Computed values

In$_{2}$AlAs$_{2}$Sb (P3m1, trigonal), at 3 GPa by r2SCAN meta-GGA (remark: doubtful: the gap is so narrow that the bands may be crossed or inverted) => theoretical smallest direct gap 0.057 eV
Sn3SiSe8 (P-3m1), -1.5% biaxial strain in the (0001) plane by HSE06@PBE => theoretical smallest direct gap 1.284 eV
lead titanium tin oxide (Pb$_{3}$Ti$_{2}$SnO$_{9}$) (Pm, monoclinic) by mBJ => theoretical smallest direct gap 2.821 eV
scandium niobium oxide (ScNbO$_{4}$) (I$\bar{4}$m2, tetragonal) by r2SCAN meta-GGA => theoretical smallest direct gap 2.775 eV; vs experiment: ScNbO4 (monoclinic wolframite-type, P2/c): band gap = 4.8 eV (powder, UV-vis diffuse reflectance)
ordered W$_{0.25}$Mo$_{0.75}$Te$_{2}$ (Imm2, orthorhombic) by optB88-vdW => theoretical smallest direct gap 0.928 eV
lanthanum yttrium scandium oxide (LaYSc$_{2}$O$_{6}$) (P$\bar{3}$m1, trigonal), +3% biaxial strain in the (10-10) plane by DFT (PBE) => theoretical smallest direct gap 3.148 eV
GaAl2PAs2 (I-4m2) by PBE0@PBE => theoretical smallest direct gap 2.679 eV
delafossite CuGaO2 (R-3m) by DFT (PBEsol) => theoretical smallest direct gap 1.659 eV; vs experiment: CuGaO2 (Pna21): band gap = 1.47 eV (powder, diffuse reflectance absorption edge)